First-principles data

Compound	Space group	Case	Method	Result	measured
rhombohedral BiInSe3	#160	-	r2SCAN+rVV10	density 6.85 g/cc; E_compound − E_competing phases 4 meV per atom; atomisation energy per atom 3.21 eV atom⁻¹	-
hexagonal K2S2	#189	-	r2SCAN+rVV10	V/N 29.8 Å^3/atom	-
cubic Zr2TaGa	#225	-	r2SCAN	calculated bandgap energy 0.00 eV	-
trigonal LaHfSbO6	#149	-	r2SCAN	bulk modulus B 139 GPa	-
orthorhombic SnO2	#62	-	r2SCAN+rVV10	heat of formation -1.90 eV atom⁻¹	SnO2 (tetragonal, P42/mnm): formation enthalpy = -580.7 kJ/mol (298 K)
Ba3ZnO4	R-3c	(0001) surface	r2SCAN	surface energy σ 0.53 J/m²	-
LiMgBN2	I-4m2	-	r2SCAN	heat of formation -1.09 eV atom⁻¹	-
orthorhombic ScInSe3(010)	#36	-	r2SCAN+rVV10	surface energy σ 0.14 J/m²	-
monoclinic HgBe7Te8	#5	interstitial H atom	the study of a defect (r2SCAN+rVV10, against HSE06's band edges)	defect formation energy for a midgap Fermi level, minimized over the allowed atomic chemical potentials 1.68 eV	-
Ti6Sn3C4	P-6m2	(0001) surface	r2SCAN	surface energy σ 0.68 J/m²	-
monoclinic BiSnI5	#12	-	r2SCAN+rVV10	bulk modulus B 12 GPa	-
MgBe2Te3	Cc	-	r2SCAN+rVV10	magnetic moment 0.00 Bohr magnetons per atom	-
trigonal B3AsP2	#156	-	an optimally tuned hybrid (PBE-based)	optimally tuned short-range exact-exchange fraction 26.9 %; spread of the WF selected for tuning 3.07 Å²	-
monoclinic In23MoSe30S6(110)	#8	-	r2SCAN+rVV10	surface energy σ 0.60 J/m²	-
SnAs7	R-3m	-	r2SCAN+rVV10	calculated bandgap energy 0.00 eV	-
monoclinic BaPbO2	#14	-	r2SCAN	V/N 22.2 Å^3/atom	-
tetragonal InP	#136	-	a learned potential, on slabs that it relaxed and DFT didn't	weighted surface energy ⟨γ⟩ from the Wulff construction (slabs optimised with an ML potential, not with DFT) 0.70 J/m²; fractional contribution of the dominant facet family to the Wulff surface area, using MLFF-relaxed rather than DFT-relaxed slabs 43 %; Wulff shape flatness (MLIP-relaxed slabs, no DFT relaxation) 1; elongation of the equilibrium crystal shape from slabs relaxed with a machine-learned potential rather than DFT 1.26; sphericity Ψ of the Wulff construction from slabs optimized with a machine-learned interatomic potential and not with DFT 0.91	-
monoclinic Pd16B3	#15	-	r2SCAN	magnetic moment 0.00 Bohr magnetons per atom	-
Pt2NiAl	P4/mmm	(111) surface	r2SCAN	adsorption energy of the undissociated H2O molecule with the r²SCAN meta-GGA -0.62 eV	-
KLi6Ti8B24	P6/mmm	-	r2SCAN	heat of formation -0.73 eV atom⁻¹	-
tetragonal Gd2MoO6	#142	-	r2SCAN	shear modulus 49 GPa; tensile modulus 130 GPa	-
hexagonal LaCuSb(10-12)	#194	-	r2SCAN	surface energy σ 0.96 J/m²	-
orthorhombic NiP	#36	-	r2SCAN	heat of formation -0.44 eV atom⁻¹	-
monoclinic Rb2GdLuO4	#10	-	PBEsol ΔSCF, scaled to measurement	estimated position of the lowest-energy 4f–5d absorption of trivalent cerium 2.29 eV	-
rhombohedral Ta14W13MoO76Te	#146	-	r2SCAN+rVV10	magnetic moment 0.00 Bohr magnetons per atom	-
tetragonal BiGaO3	#87	-	r2SCAN	surface energy of the most stable facet and termination 0.54 J/m²	-
Rh3Pd5Zn6Te	Pmm2	-	r2SCAN	V/N 14.8 Å^3/atom	-
tetragonal HgZnSi2As4	#82	-	r2SCAN	magnetic moment 0.00 Bohr magnetons per atom	-
NaSr5Zn6O12	P21	-	r2SCAN	heat of formation -2.15 eV atom⁻¹	-
orthorhombic CuO2	#61	-	r2SCAN+U+rVV10	largest site-resolved magnetic moment 0.64 μ_B; magnetisation μ_0M 0.00 T; E(lowest non-FM order) − E(FM) -36 meV per magnetic atom	-
orthorhombic NbWB(131)	#69	-	r2SCAN	workfunction 4.51 eV	-
monoclinic GeO2	#8	-	r2SCAN	V/N 9.6 Å^3/atom	GeO2 (P42/mnm): volume = 9.20 Å³/atom (diffraction)